Simulation summary

Crystal; Space group; Case; Functional; Mean atomic volume [Å³ per atom]; observed
ordered Hf0.5Zr1.5Pd; #99; at 8 GPa; MS-B86bl; 18.7; -
Al2NP; #160; -3.6% biaxial strain in the (0001) plane; HSE06+D3(BJ); 13.7; -
HfRuI6; P-31m; -; PET-MAD-S 1.6+D3(BJ) (machine-learned potential); 34.8; -
palladium diphosphide (PdP2); #15; -; r2SCAN meta-GGA; 16.9; -
RbLuIn2I6; #146; -; MACE-MPA-0 (machine-learned potential); 50.1; -
SrCaAl; #129; -; PET-MAD-S 1.6 (machine-learned potential); 36.0; -
Mg7In; #225; -; r2SCAN+D3(BJ)+SOC; 22.0; -
HfZrRuN3; #156; -; r2SCAN meta-GGA; 11.0; -
Hg2SnSiBi4; I-4; -; SevenNet-0 (machine-learned potential); 38.0; -
ordered Mg0.25Cd0.5Zn0.25Se; #25; -; DFT (PBEsol); 26.1; -
SrLuCuS3; #63; -; PET-OMAD-S (machine-learned potential); 20.4; volume 21.15 Å³/atom (298 K, diffraction)
Ba2PoTe; #123; -; optPBE-vdW; 45.6; -